First-principles data

## ordered Ta0.5Nb0.5N [No. 187], at 12 GPa
DFT (PBEsol) results
density of states at the Fermi level: 0.178 states/eV per atom
mean Fermi velocity: 4.910 10⁵ m/s

## HfN [P63mc]
WC results
density of states at the Fermi level: 0.707 states/eV per atom

## YNb [No. 166]
r2SCAN meta-GGA results
density of states at the Fermi level: 1.174 states/eV per atom
mean Fermi velocity: 4.759 10⁵ m/s
energy relative to the P-6m2 structure: 15.22 meV/atom

## Si7C [No. 156], +1.6% uniaxial strain along [11-20], other dimensions held
PW91 results
density of states at the Fermi level: 0.075 states/eV per atom

## Pb2HfNbO6 [No. 99], at 9 GPa
r2SCAN meta-GGA results
density of states at the Fermi level: 0.448 states/eV per atom

## Ti3Sn [No. 221]
WC results
density of states at the Fermi level: 1.225 states/eV per atom
mean Fermi velocity: 2.039 10⁵ m/s

## CoPdAuIn [No. 216], at 4 GPa
r²SCAN+rVV10 results
density of states at the Fermi level: 0.555 states/eV per atom
mean Fermi velocity: 6.256 10⁵ m/s
spin polarisation near the Fermi level: -46.41 %
largest spin moment on one atom: 2.063 μB

## Ru3Rh2Al5 [No. 123], +1% biaxial strain in the (100) plane
DFT (PBEsol) results
remark: doubtful: the k-mesh, or the interpolation on it, may be too coarse
density of states at the Fermi level: 0.573 states/eV per atom

## Pd4FePt3 [No. 139]
r2SCAN meta-GGA results
remark: doubtful
density of states at the Fermi level: 1.060 states/eV per atom
spin polarisation near the Fermi level: -39.66 %

## iron monoboride [No. 62]
DFT (PBE) results
density of states at the Fermi level: 0.816 states/eV per atom
spin polarisation near the Fermi level: -79.09 %
largest spin moment on one atom: 1.178 μB
experimental value: ordered moment = 1.1 μB (for Fe, 4 K, magnetisation)

## Hf3Ti3AuAl2 [No. 38]
rSCAN results
density of states at the Fermi level: 0.789 states/eV per atom

## AuHgPb8 [C222], +3% biaxial strain in the (010) plane, other dimensions held
vdW-DF-cx results
remark: doubtful
density of states at the Fermi level: 0.508 states/eV per atom

## WMn [Cmmm], +3.38% shear strain between [100] and [001]
vdW-DF-cx results
density of states at the Fermi level: 0.845 states/eV per atom
mean Fermi velocity: 4.463 10⁵ m/s
spin polarisation near the Fermi level: 40.81 %
largest spin moment on one atom: 1.415 μB
energy relative to the unstrained cell: 6.254 meV/atom
shear stress: 4.369 GPa

## AuAgHg2 [Pmm2], -2.25% biaxial strain in the (001) plane
DFT (PBE) results
density of states at the Fermi level: 0.321 states/eV per atom

## Nb3CrN4 [No. 44], -1% biaxial strain in the (010) plane
DFT (PBEsol) results
density of states at the Fermi level: 0.365 states/eV per atom
energy relative to the unstrained cell: 4.622 meV/atom
mean in-plane stress, positive in tension: -7.502 GPa

## vanadium nitride [No. 186], +1.5% biaxial strain in the (0001) plane, other dimensions held
SCAN results
density of states at the Fermi level: 0.481 states/eV per atom
mean Fermi velocity: 2.348 10⁵ m/s

## MoSiC2 [P63mc], at 6 GPa
DFT (PBEsol) results
density of states at the Fermi level: 0.329 states/eV per atom

## TiMo [No. 65], at 12 GPa
PBEsol+SOC results
density of states at the Fermi level: 1.079 states/eV per atom
mean Fermi velocity: 4.722 10⁵ m/s

## Zr2Nb3C2N3 [No. 8], +3% uniaxial strain along [100]
DFT (PBEsol) results
density of states at the Fermi level: 0.363 states/eV per atom
energy relative to the unstrained cell: 11.59 meV/atom
uniaxial stress, positive in tension: 10.62 GPa